Calculated properties

1. CoNiAlSi2 (P3m1): DFT-r2SCAN atomic volume 12.2 Å³ per atom
2. CsHgPO4 (I-4): DFT-PBE atomic volume 19.6 Å³ per atom
3. V3AlB2 (Pmmn): DFT-r2SCAN atomic volume 10.7 Å³ per atom
4. antiperovskite Lu3InN (Pm-3m): DFT-PBE atomic volume 20.6 Å³ per atom [experiment: volume 20.39 Å³/atom (diffraction)]
5. Rb2LiGaF6 (Fm-3m): r2SCAN+rVV10 atomic volume 13.3 Å³ per atom [experiment: Rb2LiGaF6 (R-3m): volume 14.17 Å³/atom (diffraction)]
6. WFe3Co2Al4 (P4/nmm): DFT-r2SCAN atomic volume 11.7 Å³ per atom
7. BaLa2PdO5 (P4/mbm): DFT-r2SCAN atomic volume 15.7 Å³ per atom
8. NaAcO2 (I4_1/amd): DFT-r2SCAN atomic volume 18.3 Å³ per atom
9. PdPtAu (Pmma): DFT-r2SCAN atomic volume 15.9 Å³ per atom
10. Rb2NaGaAs2 (Pccm): rev-vdW-DF2 atomic volume 29.4 Å³ per atom
11. Sc2Sn3I8Br4 (P2): r2SCAN+rVV10 atomic volume 38.5 Å³ per atom
12. PtS (platinous sulfide) (P4_2/m): r2SCAN+rVV10 atomic volume 17.0 Å³ per atom [experiment: PtS (P42/mmc): volume 18.36 Å³/atom (diffraction)]